Calculated properties

Compound & Space group & System & Functional & Remark & Total magnetic moment per atom [μB per atom] & experiment \\
\hline
RuCoPtNi & P4mm & - & WC & doubtful & 0.29 & - \\
MnCuP & Pnma & - & LAK & - & 0.97 & - \\
CrIrSi & Pnma & - & DFT (PBE) & - & 0.00 & - \\
VNBr & Cmmm & at 6 GPa & optB86b-vdW & - & 0.16 & - \\
SrFeCrF7 & C2/c & - & PBE+U & - & 0.00 & - \\
Fe2Co2N & P4/mmm & +1.6% biaxial strain in the (001) plane & DFT (LDA) & - & 1.48 & - \\
rutile molybdenum dioxide & P4_2/mnm & -3% uniaxial strain along [110], other dimensions held & DFT (LDA) & - & 0.51 & - \\
Ta2CrC2 & R-3m & spins alternating (11-20) planes & DFT (PBEsol) & - & 0.00 & - \\
CrMoO6 & P4/mmm & - & DFT (r2SCAN) & - & 0.00 & - \\
Mg2Co2ZnO5 & P1 & - & PBE+U & - & 0.00 & - \\
PtNi3 & Pm-3m & on the lattice of MnNi3 & DFT (r2SCAN) & doubtful & 0.65 & unstrained PtNi3 (Cu3Au type (L1_2), ordered, Pm-3m): saturation moment per atom = 0.38 μB (annealed, ordered; extrapolated to 0 K) \\
LiVOF3 & P21 & - & DFT (r2SCAN) & - & 0.17 & - \\
Co5Pt3SiGe3 & P3m1 & - & DFT (LDA) & - & 0.10 & - \\
VCl3 & R-3 & at 4 GPa & PBE+D3(BJ) & - & 0.50 & - \\
Ti3VO6 & R3 & +1.5% uniaxial strain along [11-20] & DFT (PBEsol) & - & 0.10 & - \\
Ti2CoCu & P4/mmm & - & BLYP & - & 0.06 & - \\
La4Mn3FeSi4 & I-42m & - & PW91 & - & 0.43 & - \\
MnFeGe & P6_3/mmc & +0.5% biaxial strain in the (0001) plane & DFT (PBEsol) & - & 0.94 & - \\
KBiMnO4 & Pna2_1 & - & DFT (r2SCAN) & - & 0.43 & - \\
GdYO3 & P3m1 & on the lattice of LaYO3 & DFT (PBE) & - & 1.40 & - \\
Ir4Mn3Al & Im-3m & - & DFT (r2SCAN) & - & 1.50 & - \\
FeCoPtNi & Pmmm & -0.8% biaxial strain in the (001) plane & DFT (PBE) & - & 1.39 & unstrained Fe0.25Co0.25Ni0.25Pt0.25 (alloy, Fm-3m): saturation moment per atom = 1.456 μB (50 K, isothermal magnetization curve) \\
MgCr4O8 & R-3m & - & DFT (PBEsol) & - & 0.77 & - \\
Ru2Ge & P6_3/mmc & at 4.5 GPa & DFT (r2SCAN) & - & 0.42 & - \\
Li3Fe3NbO8 & R-3m & -1.5% uniaxial strain along [0001] & DFT (PBE) & - & 0.93 & - \\
La2ZnVO6 & P4/mmm & - & DFT (PBEsol) & - & 0.08 & - \\
TaRuCoIn & P4mm & - & DFT (PBE) & doubtful & 0.11 & - \\
K3NiVO4 & Cmcm & - & DFT (r2SCAN) & - & 0.14 & - \\
FeCo2PtNi4 & P-4m2 & - & LDA (VWN) & - & 1.09 & - \\
NaTiSi2O6 & C2/c & +1.5% uniaxial strain along [100] & SCAN & - & 0.10 & - \\
TiClF & P6_3/mmc & - & DFT (LDA) & - & 0.25 & - \\
Fe2Ga & Cmmm & at 9 GPa & DFT (PBEsol) & - & 0.00 & - \\